r²SCAN predicts that monoclinic Cs3Tl2GaO6 (#12) (+1.5% biaxial strain in the (010) plane, other dimensions held) has a strain energy of 3.987 meV atom⁻¹ and a mean in-plane stress σ∥ (positive = tensile) of 2.607 GPa.

rev-vdW-DF2 predicts that orthorhombic Ge3Se2S (#38) has a formation energy per atom of -0.21 eV per atom.

r2SCAN+rVV10 gives Zr4S2Se5Te (P3m1) (remark: doubtful: it includes the strain energy of another functional's geometry) a formation energy per atom of -1.57 eV per atom.

SG4 gives hexagonal BaHgSn (#194) a theoretical band-gap energy of 0.00 eV.

HSE06 gives full-Heusler MnFe2Si (-1.5% biaxial strain in the (001) plane) a theoretical band-gap energy of 0.00 eV.

SCAN predicts that rhombohedral LaBiO2 (#166) has a density of states N(E) averaged over approximately EF ± 0.2 eV of 0.143 states/eV per atom.

HSE12s gives SrY2S4 (P2/m) a theoretical minimum direct band gap of 2.556 eV. When SrY2S4 (orthorhombic, Pnma) is measured, the band gap is 3.1 eV.

PBEsol gives tetragonal ZnAl2SiN4 (#121) a bulk elastic modulus of 206 GPa.

PBEsol predicts that orthorhombic MnB4 (#71) (-2.4% biaxial strain in the (100) plane) has a density of states N(E) averaged over approximately EF ± 0.2 eV of 0.156 states/eV per atom, a spin polarisation near the Fermi level of -24.52 %, a highest spin moment of any atom of 0.504 Bohr magnetons, a strain energy of 21.23 meV atom⁻¹ and a mean in-plane stress σ∥ (positive = tensile) of -20.35 GPa.

r²SCAN gives rhombohedral SrSnTi2O6 (#146) (remark: doubtful) an effective mass of electrons of 4.46 m_e.

r²SCAN gives tetragonal VPt5Ag2 (#139) a V/N of 15.4 Å³/atom.

r²SCAN gives tetragonal ordered Cd0.25Zn0.75Se (#121) a theoretical band-gap energy of 1.60 eV. As measured, Cd0.25Zn0.75Se (alloy, F-43m) has a band gap of 2.46 eV (film, 15 K, photoluminescence).

HSE06 predicts that tetragonal Pd5Li2Sb (#139) has a density of states N(E) averaged over approximately EF ± 0.2 eV of 0.319 states/eV per atom.

HSE06 predicts that orthorhombic TiTaCo5Pt (#25) has a ΘD (elastic) of 519.7 K.

r²SCAN predicts that orthorhombic ordered Ba0.5Ca0.5Mg2As2 (#65) has a theoretical band-gap energy of 0.85 eV.

BEEF-vdW gives trigonal NiSn4 (#152) (remark: doubtful: it includes the strain energy of another functional's geometry) a formation energy per atom of -0.03 eV per atom.

rSCAN predicts that orthorhombic CTe2 (#60) has a theoretical band-gap energy of 0.90 eV.

r²SCAN predicts that tetragonal YZnGa2 (#129) has a V/N of 19.7 Å³/atom.

LDA (VWN) gives Pd2Zn3 (P-3m1) (+1% biaxial strain in the (0001) plane) a density of states N(E) averaged over approximately EF ± 0.2 eV of 0.366 states/eV per atom.

HSE06 gives La3AsS3 (P21/m) (+0.8% uniaxial strain along [001]) a V/N of 29.1 Å³/atom.

SevenNet-0 (machine-learned potential) predicts that zircon (ZrSiO4) (+2% biaxial strain in the (110) plane, other dimensions held) has a strain energy of 13.20 meV atom⁻¹ and a mean in-plane stress σ∥ (positive = tensile) of 8.991 GPa.

MACE-MPA-0 (machine-learned potential) predicts that Ag5Au2 (I4/mmm) has an elastic tensor component C44 of 38.07 GPa, a νH of 0.374, a vL (polycrystal) of 3.214 km/s, a S-wave velocity of the polycrystalline material of 1.441 km/s and a ΘD (elastic) of 184.6 K.

vdW-DF-cx predicts that tetragonal Ag2HgSiSe4 (#121) has a formation energy per atom of -0.18 eV per atom.

HSE06 gives monoclinic YIrIn (#12) a bulk elastic modulus of 88 GPa.

SevenNet-l3i5 (machine-learned potential) gives tetragonal Nb4Ag (#87) (on the lattice of Mo4Ag) a bulk elastic modulus of 210 GPa.

LDA predicts that InGaAl3P5 (R3m) (+2.4% biaxial strain in the (0001) plane) has a harmonic average of the effective mass of holes over crystal directions of 0.280 m_e.

LDA gives rhombohedral LiF2H (#166) a harmonic average of the effective mass of holes over crystal directions of 3.517 m_e.

mTASK gives orthorhombic Mn3Sn2 (#62) (-0.75% biaxial strain in the (001) plane) a net spin moment of 2.11 μ_B/atom.

HSE06 gives trigonal CaH2S2 (#164) (on the lattice of SrH2S2) a theoretical minimum direct band gap of 4.699 eV.

PBEsol gives RbAlP (C2/m) a S-wave velocity of the polycrystalline material of 2.559 km/s and a ΘD (elastic) of 287.7 K.

PBEsol+DMFT gives tetragonal Fe2Co2Al3Si (#123) (P4/mmm order with 25% unlike pairs) a maximum PM-phase persistent d-shell moment of 0.446 Bohr magnetons, a largest instantaneous d-shell magnetic moment of 1.664 Bohr magnetons and a mass enhancement m*/m of 1.508.

PBEsol+DMFT predicts that tetragonal FeRh4AuGa2 (#123) (-3% biaxial strain in the (001) plane) has a maximum PM-phase persistent d-shell moment of 2.767 Bohr magnetons and a largest instantaneous d-shell magnetic moment of 2.957 Bohr magnetons.